Calculations on LiSiNO [Pmmn] with BLYP yield a mean atomic volume of 8 Å^3/atom.
With PET-MAD-S 1.6 (machine-learned potential), we obtain for ordered ZrSi$_{0.75}$Ge$_{0.25}$ [Pm] an enthalpy of formation of -1.0 eV per atom.
Calculations on Ti$_2$CN [Pmmn] with HSE06 hybrid DFT yield a density of states within about 0.2 eV of the Fermi energy of 0.227 states/eV per atom.
With PET-OMat-S (machine-learned potential), we obtain for Nb$_3$Co$_2$Mg$_3$ [P-62m] (remark: without LO-TO splitting) a highest-frequency Γ mode without LO–TO splitting of 363 cm⁻¹.
Calculations on HfSn$_3$O$_8$ [P-4m2] with HSE06 hybrid DFT yield a calculated VBM–CBM gap of 4.0 eV.
With HSE12s, we obtain for Sc$_8$Zr$_2$ZnHg [I4/mmm] (-1% uniaxial strain along [110]) a density of states within about 0.4 eV of the Fermi energy of 1.026 states/eV per atom, an energy relative to the unstrained structure of 0.723 meV per atom and an axial stress under uniaxial loading (tensile positive) of -0.822 GPa.
With r2SCAN meta-GGA, we obtain for FePdAl2 [P4/mmm] a mean atomic volume of 13 Å^3/atom.
Calculations on LaScGa4 [P6/mmm] with r2SCAN meta-GGA yield an enthalpy of formation of -0.7 eV per atom.
With r2SCAN meta-GGA, we obtain for Ti4InGa [C2/m] (remark: doubtful: it relaxed to a cell whose proportions differ from the given one's by over 8%) a θ$_D$^el of 384.7 K.
Calculations on Sr2OIBr [Ima2] with r2SCANh yield a mean atomic volume of 30 Å^3/atom.
Calculations on ScHfTi2N4 [P2/m] with r2SCAN meta-GGA yield a density of states within about 0.2 eV of the Fermi energy of 0.359 states/eV per atom.
With r2SCAN+rVV10, we obtain for Ta$_5$Pt [Cmmm] a density of states within about 0.2 eV of the Fermi energy of 0.637 states/eV per atom.
Calculations on YAgS2 [C2/m] with DFT-LDA yield a m$_h$* (harmonic average over directions) of 0.429 mₑ.
With sX-LDA, we obtain for SnTeSe$_4$ [C2/m] (remark: doubtful) an electron effective mass m* of 0.29 mₑ.
With DFT (PBEsol), we obtain for Ta$_2$Ti$_2$MoP$_5$ [P-6m2] a mean atomic volume of 15 Å^3/atom.
With rev-vdW-DF2, we obtain for BTeF [P3m1] a bulk modulus K of 29 GPa.
Calculations on Ni$_2$GeO$_4$ [Fd-3m] (at 16 GPa) with HSE06 hybrid DFT yield a lattice parameter along the a axis of 8.049 angstrom, a mass density of 6.471 g/cm3, a mean nearest-neighbor separation of 1.822 angstrom, a min. Ni–1NN distance of 2.010 angstrom, a d$_{max}$ from Ni to its first coordination shell of 2.010 angstrom and a relative volume variation of -6.450 %. In the lab, Ni2GeO4 (spinel, Fd-3m) at ambient pressure shows a = 8.231 Å.
With Hartree-Fock, we obtain for In$_2$Al$_5$As$_7$ [R3m] a calculated direct gap E$_g$,dir of 7.592 eV.
With HSE06 hybrid DFT, we obtain for Zn3CdAl2P2N8 [P1] an enthalpy of formation of -0.6 eV per atom.
With HSE06 hybrid DFT, we obtain for TaPtCoAl [P4mm] (remark: doubtful: it includes the strain energy of another functional's geometry) an enthalpy of formation of -0.6 eV per atom.
Calculations on K$_2$CaCdBiSb [I2$_1$2$_1$2$_1$] with DFT (PBEsol) yield an enthalpy of formation of -0.6 eV per atom.
With r2SCAN+SOC, we obtain for BeCd$_3$S$_4$ [I-42m] a mean atomic volume of 22 Å^3/atom.
Calculations on RbO$_2$Cl [Cmcm] (+1% biaxial strain in the (001) plane) with DFT (PBEsol) yield an ε(0) of 7.
With r2SCAN+SOC, we obtain for CuAl2-type Ta$_2$Ni (+2% biaxial strain in the (100) plane) a mean atomic volume of 16 Å^3/atom. When unstrained Ta2Ni (I4/mcm) is measured, the volume is 15.69 Å³/atom (diffraction).